DFT results

According to r²SCAN+rVV10, orthorhombic InLa3O6 in Cmc2_1, #36 has a bulk modulus B0 of 123 GPa.
According to r²SCAN+rVV10, trigonal Bi26InMg32 in P-31m, #162 has a mean atomic volume of 28.6 Å^3/atom.
According to DFT-r2SCAN, a (211) slab of cubic Ga4Cr in Im-3m, #229 (spin polarization neglected) has an E_surf of 1.67 J/m^2.
According to r²SCAN+rVV10, a (01-12) slab of rhombohedral WO2F2 in R3c, #161 has an E_surf of 0.57 J/m^2.
At the DFT-HSE06 level, Sr7MgBe13As14 in P3 shows a calculated band gap including spin-orbit coupling of 1.10 eV.
According to G0W0 from r²SCAN (with r²SCAN's spin-orbit coupling added), LiBiSe2 in R-3m has a calculated G0W0+SOC direct band gap of 0.96 eV and a calculated offset of the smallest direct gap above the band gap in G0W0 with SOC of 0.00 eV.
At the RPBE level, a (001) slab of monoclinic Cr3FeLi2O8 in C2/m, #12 shows a RPBE molecular adsorption energy of CO2 of -0.24 eV.
According to DFT-r2SCAN, tetragonal La3Li2C in I4/mmm, #139 has a theoretical density of 4.34 g/cm³, an E_compound − E_competing phases of 168 meV/atom, an atomization energy per atom of 3.71 eV/atom and a total density of states (TDOS) at EF of 0.73 per eV per atom.
At the DFT-r2SCAN level, Cs3RbTlAl3S8 in Cc shows a theoretical density of 3.67 g/cm³, an E_compound − E_competing phases of 11 meV/atom and an atomization energy per atom of 3.81 eV/atom.
According to r²SCAN+D4, monoclinic ZrTe3 in C2/m, #12 has a bulk modulus B0 of 32 GPa.
At the DFT-HSE06 level, monoclinic NbCl4 in C2/m, #12 shows a calculated direct band gap of 2.05 eV.
According to an estimate of Ce³⁺'s light (r²SCAN+U ΔSCF and a learned potential's force constants), monoclinic NaSr4YB4O12 in P2/m, #10 has an estimated ΔE_Stokes(Ce³⁺) of 0.51 eV and an estimated PL linewidth of each Ce(III) doublet component at T = 300 K of 311 meV.
According to r²SCAN+rVV10, InGa3Sb3As in P3m1 has a net magnetic moment μ of 0.00 Bohr magnetons per atom.
According to DFT-HSE06, orthorhombic CdSiN2 in Pna2_1, #33 has a calculated direct band gap of 3.34 eV and a calculated band gap including spin-orbit coupling of 2.81 eV.
At the DFT-r2SCAN level, rhombohedral Pd3Re2 in R-3m, #166 shows a shear modulus G of 109 GPa and an elastic modulus of 288 GPa.
At the DFT-r2SCAN level, the (010) surface of Sc2HfSiO4(AsO4)2 in Imma shows an ionization energy of 7.46 eV.
According to r²SCAN+rVV10, a (01-15) slab of rhombohedral Ir8As8Te3Se5 in R3, #146 (remark: may be polar) has an E_surf of 1.75 J/m^2.
At the DFT-r2SCAN level, cubic Ga3Ir4Mn in Im-3m, #229 shows a ΔEf of -0.49 eV/atom.
At the DFT-HSE06 level, monoclinic Ta3Al3Fe2Zn4N12 in Pc, #7 shows a calculated direct band gap of 2.38 eV and a calculated band gap including spin-orbit coupling of 2.37 eV.
At the r²SCAN+rVV10 level, a (100) slab of monoclinic SnPbP4N8 in Cm, #8 (remark: may be polar) shows an E_surf of 1.50 J/m^2.
At the derived from a search for surface states (r²SCAN+rVV10) level, monoclinic Be6Mg2Te3Se5 in Pm, #6 (remark: may differ on a face or cut of like energy) shows a surface-to-bulk band gap ratio (semilocal DFT) of 96 %.
At the DFT-r2SCAN level, monoclinic Zn3LaAs3 in C2/m, #12 shows a ΔEf of -0.68 eV/atom.
According to DFT-HSE06, monoclinic MoTeO6 in P2_1, #4 has a calculated direct band gap of 3.81 eV and a calculated band gap including spin-orbit coupling of 3.76 eV.
According to DFT-r2SCAN, monoclinic TaCa2SbO7 in C2/m, #12 has a mean atomic volume of 12.8 Å^3/atom.
Experiment gives NiS (R3m) a formation enthalpy of -82 kJ/mol (millerite, 298.15 K). According to DFT-r2SCAN, beta-NiS has a ΔEf of -0.45 eV/atom.
At the r²SCAN+rVV10 level, monoclinic Sn3O4F4 in P2/c, #13 shows a net magnetic moment μ of 0.00 Bohr magnetons per atom.
At the DFT-r2SCAN level, a (10-10) slab of hexagonal PtNi3Mg2 in P6_3/mmc, #194 shows a workfunction of 3.89 eV.
According to r²SCAN+U, rhombohedral W2Cr2O9 in R-3c, #167 has a calculated energy gap of 1.86 eV.
According to r²SCAN+rVV10, orthorhombic AlInN2 in Pna2_1, #33 has a mean atomic volume of 12.6 Å^3/atom.
At the DFT-r2SCAN level, trigonal Fe2Ge in P-3m1, #164 shows a bulk modulus B0 of 135 GPa.
At the DFT-r2SCAN level, TlTaO4 in P2/c shows a theoretical density of 9.68 g/cm³, an E_compound − E_competing phases of -27 meV/atom and an atomization energy per atom of 5.72 eV/atom.
According to r²SCAN+rVV10, NaTaSeS in P63mc has a theoretical density of 7.01 g/cm³, an E_compound − E_competing phases of 8 meV/atom and an atomization energy per atom of 5.05 eV/atom.